First-principles data

When cubic KAlO2 is calculated with PBEsol+D3, the volume is 16.0 A^3/atom. Experiment gives KAlO2 (Pbca) a volume of 14.35 Å³/atom (diffraction). We ran DFT-LDA on an ultrathin sheet of Cu2MnBr6 (+3% in-plane biaxial strain) and found that its electron affinity is 5.92 eV. We ran GGA-PBE on an ultrathin sheet of WS2 and found that its average distance from each atom to its closest neighbor is 2.420 Å, its separation of the outermost nuclei along the surface normal is 3.143 Å, its unit cell dimension a is 3.187 Å and its mean distance d_avg of the 3 nearest atoms from the S site is 2.420 Å. When CsNaBeF4 (space group P63, hexagonal) is calculated with GGA-PBEsol, the volume is 17.9 A^3/atom. When Nb4MoN5 (space group R-3m, rhombohedral) (P = 10 GPa) is calculated with GGA-PBEsol, the volume is 10.1 A^3/atom. We ran GGA-PBEsol on WMo2N3 (space group P63/mmc) and found that its volume is 9.9 A^3/atom. We ran r²SCAN on an ultrathin sheet of TeMoO6 (remark: doubtful) and found that its electron work function is 9.91 eV. We ran GGA-PBEsol on InSb ((001) in-plane biaxial strain of +3%, no out-of-plane cell relaxation) and found that its average distance from each atom to its closest neighbor is 2.881 Å, its min. In–1NN distance is 2.881 Å and its first-shell In bond distance (max.) is 2.881 Å. When ScCu2InO4 (space group C2/m) is calculated with r²SCAN (remark: doubtful), the harmonic average of the effective mass of holes over crystal directions is 3.533 m0. When NaCoV2O6 (space group C2/m) is calculated with PBE+U, the net spin moment is 0.20 Bohr magnetons per atom. When YInN2 (space group R-3m, rhombohedral) is calculated with GGA-PBEsol, the arithmetic mean of the Voigt and Reuss shear moduli is 86.07 GPa, the Hill-averaged Young's modulus is 221.3 GPa, the c11 is 327.6 GPa, the c12 is 110.2 GPa and the c13 is 94.20 GPa. When MgVPCl (space group P4/mmm, tetragonal) (-2.25% (001) biaxial strain) is calculated with LDA (VWN) (remark: doubtful), the electronic DOS in a window of about ±0.4 eV centered on the Fermi energy is 0.701 states/eV per atom. When ordered NiGe0.5Si0.5 (space group P21/m, monoclinic) (+0.8% (100) biaxial strain) is calculated with GGA-PBEsol, the electronic DOS in a window of about ±0.2 eV centered on the Fermi energy is 0.298 states/eV per atom. We ran GGA-PBE on t-HfO2 and found that its total energy with respect to the P21/c structure is 51.89 meV/atom. We ran GGA-PBEsol on In3GaO6 (space group R3) (-1.2% biaxial strain in the (11-20) plane) and found that its lattice constant c is 14.05 Å, its calculated density is 7.209 g/cc, its average distance from each atom to its closest neighbor is 2.037 Å, its min. In–1NN distance is 2.097 Å, its first-shell In bond distance (max.) is 2.276 Å and its εzz (z normal to the (11-20) plane) is 1.084 %. We ran PET-OMAD-S (machine-learned potential) on ZrSn2PtS8 (space group C2/m, monoclinic) (remark: without LO-TO splitting) and found that its maximum zone-center phonon frequency (no LO-TO splitting) is 322 cm⁻¹. When Li8PtO6 (space group R-3) (at 2.5 GPa) is calculated with r²SCAN, the harmonic average of the effective mass of holes over crystal directions is 2.501 m0. When 1T-PtSe2 (space group P-3m1) (at 3 GPa) is calculated with TPSS, the electronic DOS in a window of about ±0.2 eV centered on the Fermi energy is 0.228 states/eV per atom. We ran PET-MAD-S 1.6 (machine-learned potential) on Na2SrSiS4 (space group P-42c) and found that its volume is 25.6 A^3/atom. We ran GGA-PBEsol on Mn3HgSTe3 (space group P3m1, trigonal) and found that its volume is 28.7 A^3/atom. We ran PBE+D3(BJ) on Pb4C3Ge (space group P-4m2, tetragonal) and found that its bulk modulus B0 is 62 GPa. We ran GGA-PBEsol on ScNi6C2Te2 (space group Pm, monoclinic) (-1.2% (100) biaxial strain) and found that its first-shell C bond distance (max.) is 2.046 Å and its εzz (z normal to the (100) plane) is 0.929 %. When CrIr3 (space group Pm-3m, cubic) is calculated with DFT-LDA (remark: without LO-TO splitting), the maximum zone-center phonon frequency (no LO-TO splitting) is 189 cm⁻¹. We ran MACE-MPA-0 (machine-learned potential) on Sn2ZrTiO6 (space group Pmm2) (+2% uniaxial strain along [001]) and found that its E_strained − E_unstrained is 0.523 meV/atom and its σ (uniaxial, tension positive) is 0.592 GPa. When an ultrathin sheet of Sc4NOCl4 is calculated with GGA-PBEsol (remark: doubtful), the electron work function is 4.35 eV. When ordered W0.5Mo0.5Te2 (space group P-6m2, hexagonal) is calculated with optB88-vdW, the arithmetic mean of the Voigt and Reuss shear moduli is 25.25 GPa, the Hill-averaged Young's modulus is 61.57 GPa, the c11 is 119.4 GPa, the c12 is 30.70 GPa and the c13 is 10.60 GPa. When Na2FeP2O7 (space group P-421m, tetragonal) is calculated with PBE+U, the maximum site-projected spin moment is 3.730 Bohr magnetons. When PtCu3Sn4 (space group P2/m, monoclinic) (-1% (010) biaxial strain) is calculated with DFT-LDA (remark: doubtful), the electronic DOS in a window of about ±0.2 eV centered on the Fermi energy is 0.312 states/eV per atom and the E_strained − E_unstrained is 1.542 meV/atom. When SnPbSSe (space group Pmc21, orthorhombic) is calculated with rVV10, the highest phonon frequency at q = 0 for the cell used in the calculation is 256.8 cm⁻¹ and the harmonic average of the effective mass of holes over crystal directions is 0.789 m0. When an ultrathin sheet of ordered W0.5Mo0.5Se2 (-1.6% in-plane biaxial strain) is calculated with optB86b-vdW (remark: doubtful), the electron effective mass is 0.68 m0. We ran GGA-PBEsol on V2O5 (space group C2/m, monoclinic) (remark: doubtful) and found that its E_f is -2.34 eV/atom. In experiments on V2O5 (Pmmn), the formation enthalpy is -1550 kJ/mol (298 K, Kubaschewski thermochemical tables). We ran GGA-PBE on NiAl2 (space group Immm, orthorhombic) (shear strain of +3.6% between the [010] and [001] directions) and found that its electronic DOS in a window of about ±0.2 eV centered on the Fermi energy is 0.275 states/eV per atom, its mean carrier speed at the Fermi energy is 7.555 10⁵ m/s, its E_strained − E_unstrained is 5.886 meV/atom and its shearing stress (τ) is 3.883 GPa.